DFT results

Formula; Space group; System; Theory; Average volume per atom [A^3/atom]; observed
Ga5Ni2; R-3m; spin polarisation off; r²SCAN; 15; -
ZnCs2Cl2F2; Pnma; -; r2SCAN+rVV10; 27; -
NaVO3; C2/c; no spin; r²SCAN; 12; NaVO3 (Cc): volume 13.74 Å³/atom (diffraction)
Ni3Hg2F15; P1; -; r2SCAN+U; 12; -
BeFe2O4; Fd-3m; -; r²SCAN; 9; -
Fe3Y2Ca2O9; P1; -; r²SCAN; 12; -
FeCrI2F2; I4122; -; r2SCAN+U; 22; -
Sn2IrRhTa2; Pmmn; -; r2SCAN+rVV10; 17; -
Mg2LiH5; Cmcm; -; r²SCAN; 11; -
VCdO3Cl; C2/m; -; r2SCAN+rVV10; 14; -
NbPS; Immm; -; r²SCAN; 16; volume 16.08 Å³/atom (diffraction)
Zr2LaKS6; C2/m; -; r²SCAN; 30; -
La2NaCsO4; Pmc21; -; r2SCAN+rVV10; 20; -
Ni2Te; P-3m1; -; r2SCAN+rVV10; 17; -
SnTlSbO6; P-421m; -; r2SCAN+rVV10; 13; -
Ir3ErB; Pm-3m; -; PBE; 15; -
RhTiTe; F-43m; -; PBE; 20; -
Be2AsI; Pmmn; -; r2SCAN+rVV10; 21; -
Sc2Pt2Sn; P3m1; -; r²SCAN; 20; -
CdZnCl4; P21/m; -; r2SCAN+rVV10; 24; -
cubic TiLaO3; -; spin polarisation off; PBE; 12; TiLaO3 (Pm-3m): volume 12.05 Å³/atom (diffraction)
CsBaAg4; P6/mmm; no spin; r²SCAN; 33; -
CuFrF3; C2; -; r²SCAN; 18; -
Cu2YBS4; Ama2; -; PBE; 17; -